Simulation summary

Compound & Space group & Case & measured & Theory & Remark & Result \\
\hline
Au$_2$PSe & R$\bar{3}$m & - & - & HISS & - & calculated energy gap 0.00 eV \\
C$_{15}$H$_{26}$O$_3$S & P1 & under 1.5 GPa pressure & - & evGW0@r²SCAN & - & calculated energy gap 7.36 eV \\
wolframite-type MgWO$_4$ & - & uniaxial strain ∥ [010]: -1% & - & SCAN & - & conduction-band effective mass 2.42 m0 \\
BaPbCo$_2$O$_6$ & P$\bar{6}$m2 & nonmagnetic calculation & - & r²SCAN & - & lattice constant a 5.529 Å; lattice constant c 4.751 Å; mass density 7.372 g/cc; average nearest-neighbor distance 2.047 Å \\
Mn$_3$STe$_2$ & P3m1 & - & - & PBEsol+DMFT & - & largest persistent d-electron local moment in the paramagnet 4.431 Bohr magnetons; maximum instantaneous local moment of a d shell 4.479 Bohr magnetons \\
VFe$_2$C & Pna2$_1$ & -2.25% uniaxial deformation along [100], cell otherwise fixed & - & PBEsol & - & near-Fermi-level density of states (DOS, window half-width ≈ 0.4 eV) 0.965 states/eV per atom; spin polarisation in the vicinity of the Fermi level -12.06 %; largest local spin magnetic moment μ$_{spin}$ 0.631 Bohr magnetons; E(ε) − E(0) 7.475 meV/atom; σ (uniaxial, tension positive) -11.83 GPa \\
Ba$_2$Ca$_2$Sb$_2$Se & I4/mmm & - & - & TASK & - & direction-averaged hole mass m$_h$ (harmonic mean) 0.630 m0 \\
La$_3$Cd$_2$Sn$_4$ & C2/m & - & - & PET-OMAD-S (machine-learned potential) & - & polycrystalline shear modulus in the Voigt-Reuss-Hill approximation 22.37 GPa; aggregate Young's modulus Y (VRH) 58.84 GPa; VRH Poisson's ratio 0.315; longitudinal sound velocity v$_l$ (polycrystalline) 3.371 km/s; transverse wave speed c$_T$ in a polycrystalline solid 1.752 km/s; elastic Debye temperature θ$_D$ 191.6 K \\
Zn$_3$STe$_2$ & P3m1 & uniaxial strain ∥ [1$\bar{1}$00]: -0.5% & - & PBEsol+D3 & - & conduction-band effective mass 0.12 m0 \\
Al$_4$As$_3$Sb & R3m & uniaxial strain ∥ [0001]: +2% & - & r²SCAN & - & conduction-band effective mass 0.32 m0 \\
Nb3Pt2 & P63/mmc & - & - & HSE06 & - & V/N 19.1 Å³/atom \\
TiNb$_2$NiSi$_4$ & Pm & - & - & SevenNet-l3i5 (machine-learned potential) & - & V/N 14.8 Å³/atom \\
Ta$_2$Co$_3$Si & P6$_3$/mmc & - & - & PBEsol & - & calculated energy gap 0.00 eV \\
AgZn$_2$GaSe$_4$ & I$\bar{4}$2m & - & - & r²SCAN & - & V/N 23.8 Å³/atom \\
cubic double perovskite MoFeBa2O6 & - & (110)-plane biaxial strain: -1.6% & unstrained MoFeBa2O6 (Fm-3m): volume 13.13 Å³/atom (diffraction) & MACE-MPA-0 (machine-learned potential) & - & V/N 13.5 Å³/atom \\
Ag$_5$Pd$_3$ & P2/m & - & - & r²SCAN & - & V/N 16.3 Å³/atom \\
LiTaS$_3$ & Pnma & under biaxial strain of +3% in the (010) plane, other dimensions fixed & - & r²SCAN & - & conduction-band effective mass 0.92 m0 \\
PbMgSn$_2$Se$_4$ & Cmmm & - & - & r²SCAN & - & lattice constant a 8.429 Å; lattice parameter b 11.86 Å; lattice constant c 4.181 Å; mass density 6.238 g/cc; average nearest-neighbor distance 2.898 Å \\
BaLuCr$_2$O$_6$ & P1 & - & - & PBE+U & - & V/N 11.9 Å³/atom \\
LuScMn4C4 & F222 & +1.2% biaxial strain in the (001) plane & - & PBEsol & - & V/N 10.8 Å³/atom \\
In$_2$Al$_4$As$_3$P$_3$ & P3m1 & biaxially strained by -1.5% in the (0001) plane & - & optPBE-vdW & - & calculated energy gap 0.77 eV \\
monoclinic CaC$_2$-II & - & - & - & r²SCAN & - & elastic Debye temperature θ$_D$ 382.0 K \\
TiMoS$_2$Te$_2$ & P$\bar{6}$m2 & biaxially strained by +0.75% in the (0001) plane & - & rev-vdW-DF2 & - & total magnetic moment per atom 0.04 μ_B/atom \\
ZrMo$_2$Se$_8$ & P$\bar{3}$m1 & - & - & MACE-MPA-0 (machine-learned potential) & doubtful: it includes the strain energy of another functional's geometry & formation energy -0.28 eV atom⁻¹ \\
LiScTi$_2$O$_6$ & R3 & - & - & AM05 & - & calculated minimum vertical band gap 3.380 eV \\
B$_2$PN & Pm & - & - & rev-vdW-DF2 & - & direction-averaged hole mass m$_h$ (harmonic mean) 1.281 m0; ΔE relative to the Amm2 configuration 9.197 meV/atom \\
MgCdSe$_2$ & Amm2 & using the MgCdTe$_2$ cell parameters & - & r²SCAN & - & calculated minimum vertical band gap 1.478 eV \\
Nb$_6$AgPd$_3$ & Amm2 & - & - & r²SCAN+SOC & - & near-Fermi-level density of states (DOS, window half-width ≈ 0.2 eV) 0.724 states/eV per atom \\
C$_8$H$_{10}$N$_2$ & P2$_1$/c & - & - & CHGNet 0.3.0+D3(BJ) (machine-learned potential) & - & frequency of the lowest Γ-point optical mode (negative values denote imaginary frequencies) 25.10 cm⁻¹ \\
Zr2Ni4GaSb & P-3m1 & +1% uniaxial strain along [1-100] & - & r²SCAN+rVV10 & - & near-Fermi-level density of states (DOS, window half-width ≈ 0.2 eV) 0.509 states/eV per atom \\
FeNi$_2$Te$_4$ & C2/m & biaxially strained by -1% in the (100) plane & - & PBEsol & - & V/N 19.0 Å³/atom \\
Fe$_2$Co$_3$Sn & P$\bar{3}$m1 & - & - & mBEEF & - & total magnetic moment per atom 1.81 μ_B/atom \\